Calculated properties

Crystal; Space group; Functional; Mean atomic volume [A^3/atom]; measured
C₅H₈N₂; P2₁/c; r²SCAN+rVV10; 8.6; volume = 9.14 Å³/atom (200 K, diffraction)
Cs₂Pr₂PaS₆; C2/m; r²SCAN+rVV10; 33.5; -
LaNi₃In₆; Pmmn; r2SCAN meta-GGA; 20.1; volume = 20.12 Å³/atom (diffraction)
Ba₇Sr₅W₄N₁₆; P2₁; r2SCAN meta-GGA; 20.1; -
LaCuZnFeO₆; Pc; r²SCAN+U; 11.1; -
MgOsO4; Cmmm; r2SCAN meta-GGA; 10.8; -
Fe₃O₂F₄; P1; r²SCAN+U; 11.4; -
Os₃Be₁₇; Im3̄; r2SCAN meta-GGA; 9.1; -
InSn; P4/mmm; r2SCAN meta-GGA; 27.1; -
K₃SiF₇; P4/mbm; r2SCAN meta-GGA; 14.6; -
Y₄Zn₂InAl; R3̄m; r2SCAN meta-GGA; 23.9; -
Cs₂P₃; Fmmm; r²SCAN+rVV10; 35.0; volume = 35.29 Å³/atom (diffraction)
AlReCl8; Cmcm; r²SCAN+rVV10; 25.8; -
LaZn₂In; Pmma; r2SCAN meta-GGA; 22.3; -
Y₂Ta₄Al₃C₃; C2/c; r2SCAN meta-GGA; 16.0; -
RbAg(SeO₄)₂; C2/m; r2SCAN meta-GGA; 15.7; -